First-principles data

Measurements on unstrained HfSe2 (1T, P-3m1) find a smallest direct gap of 2.02 eV (reflectivity). At the EV93 level, 1T-HfSe2 (P-3m1) (+1.12% shear strain between [11-20] and [1-100]) shows a theoretical smallest direct gap of 1.630 eV. At the r2SCAN+rVV10 level, Sc2IrNi2Pt (C2/c) shows an atomic volume of 15 Å^3/atom. At the DFT-LDA level, Al$_2$BaO$_6$Sn (P4/mmm) shows an electronic DOS in a window of about ±0.2 eV centered on the Fermi energy of 0.239 states/eV per atom. According to DFT-LDA, YMgAl4 (F-43m) has a theoretical E$_{gap}$ of 0.0 eV. At the HSE level, BaKSb (F$\bar{4}$3m) shows a compression modulus of 20 GPa. At the GGA-PBEsol level, InNY$_3$ (Pm$\bar{3}$m) (fixed Y$_3$TiN cell) shows a polycrystalline longitudinal sound velocity of 5.570 km/s, an aggregate shear-wave velocity V$_S$ of 3.400 km/s and a Debye characteristic temperature from elastic data of 402.0 K. According to rVV10, Ni$_7$V (P$\bar{6}$m2) has a theoretical E$_{gap}$ of 0.0 eV. According to r²SCAN, Ag$_2$BeGeO$_4$ (I$\bar{4}$) has a hole effective mass (harmonic mean over directions) of 2.801 mₑ, a Voigt–Reuss–Hill shear modulus of 31.98 GPa, a VRH-averaged elastic modulus E of 88.67 GPa, an elastic stiffness constant C$_{11}$ of 191.2 GPa and an elastic stiffness constant C$_{12}$ of 113.3 GPa. At the HSE level, Cs2Tl2NiPdSe4 (Pmm2) shows an atomic volume of 31 Å^3/atom. According to rVV10, C10H4Br2N4S4 (P21/c) (at 2 GPa) (remark: without LO-TO splitting) has a maximum zone-center phonon frequency (no LO-TO splitting) of 3170 cm-1. At the r2SCAN+SOC level, Zr3B2 (P4/mbm) shows an electronic DOS in a window of about ±0.2 eV centered on the Fermi energy of 1.000 states/eV per atom. At the GGA-PBEsol level, As$_2$GaIn$_3$N$_2$ (Cm) shows an atomic volume of 20 Å^3/atom. According to mBJ, Mg$_2$O$_8$Sb$_2$Sr (P$\bar{3}$) has an electron effective mass of 0.69 mₑ. At the r²SCAN level, Hf2N2O (C2/m) (+2% biaxial strain in the (001) plane) shows a hole effective mass (harmonic mean over directions) of 0.899 mₑ and a mean biaxial stress (tension positive) of 7.852 GPa. At the SevenNet-0 (machine-learned potential) level, Al$_5$CoIr$_4$ (P4/mmm) ((001)-plane biaxial strain: +1.2%) shows an elastic strain energy of 0.688 meV atom⁻¹ and a mean biaxial stress (tension positive) of 0.728 GPa. At the GGA-PBEsol level, CuNi$_6$Pt (P4/mmm) shows an elastic stiffness constant C$_{13}$ of 188.7 GPa, an elastic stiffness constant C$_{33}$ of 297.1 GPa, an elastic stiffness constant C$_{44}$ of 138.3 GPa, a max. atomic spin moment m$_s$ of 0.607 μ_B, a Poisson's ratio (Voigt–Reuss–Hill average) of 0.310 and a polycrystalline longitudinal sound velocity of 5.603 km/s. At the GGA-PBEsol level, AgTlGeF6 (F-43m) (on the lattice of NaTlGeF6) shows a theoretical smallest direct gap of 2.736 eV. According to r²SCAN, Hf3V2C3N2 (I4/mmm) (remark: without LO-TO splitting) has a maximum zone-center phonon frequency (no LO-TO splitting) of 720 cm-1. According to r²SCAN, CaMgF4 (Cmcm) (remark: doubtful) has a unit-cell parameter b of 14.87 angstrom. In experiments on unstrained Ga2Se3 (β, Cc), the band gap is 1.98 eV (300 K, electrical). According to HSE, β-gallium(III) selenide ([100], [010] shear strain component = +1.8%) has a theoretical smallest direct gap of 2.117 eV. According to PET-OMat-S (machine-learned potential), AlAs$_8$Ga$_4$In$_3$ (Pm) ((010)-plane biaxial strain: +1%) has an elastic strain energy of 1.860 meV atom⁻¹ and a mean biaxial stress (tension positive) of 1.121 GPa. At the vdW-DF-C09 level, HfP$_4$Zr$_3$ (P$\bar{6}$m2) shows an electronic DOS in a window of about ±0.4 eV centered on the Fermi energy of 0.305 states/eV per atom. At the r²SCAN level, AgAlGa$_4$Se$_8$ (P$\bar{4}$2m) (fixed AgIn$_4$AlSe$_8$ cell) shows an elastic stiffness constant C$_{33}$ of 32.90 GPa, an elastic stiffness constant C$_{44}$ of 21.05 GPa, a Poisson's ratio (Voigt–Reuss–Hill average) of 0.158, a polycrystalline longitudinal sound velocity of 3.292 km/s, an aggregate shear-wave velocity V$_S$ of 2.098 km/s and a Debye characteristic temperature from elastic data of 224.9 K. At the HSE level, Al$_2$S$_2$Se$_3$ (Cm) shows a Debye characteristic temperature from elastic data of 271.3 K. According to vdW-DF-C09, AlMn$_3$Ta$_2$ (P4/mmm) (remark: doubtful: it includes the strain energy of another functional's geometry) has a formation enthalpy of -0.1 eV atom⁻¹. At the GGA-PBEsol level, Cl$_6$CoKY (P312) shows a lowest ω$_{opt}$(Γ) (< 0 if imaginary) of 46.22 cm-1. At the PET-MAD-S 1.6 (machine-learned potential) level, Ge$_2$Si$_5$Sn$_3$ (Imm2) shows a lowest ω$_{opt}$(Γ) (< 0 if imaginary) of 51.55 cm-1. At the GGA-PBEsol level, AsBZr$_2$ (Cmcm) shows a formation enthalpy of -0.8 eV atom⁻¹. At the r²SCAN level, Al$_2$BaFe$_2$O$_7$ (P6$_3$/m) (external pressure of 4.5 GPa) shows a compression modulus of 170 GPa. According to AM05, C3H9Br2ITe (C2/c) (remark: doubtful: it includes the strain energy of another functional's geometry) has a formation enthalpy of -0.2 eV atom⁻¹. At the GGA-PBEsol level, NiPtZn$_7$ (Fmm2) shows a Debye characteristic temperature from elastic data of 282.6 K. According to r2SCAN+rVV10, C$_5$H$_8$Te$_3$ (C2/c) has a hole effective mass (harmonic mean over directions) of 1.207 mₑ.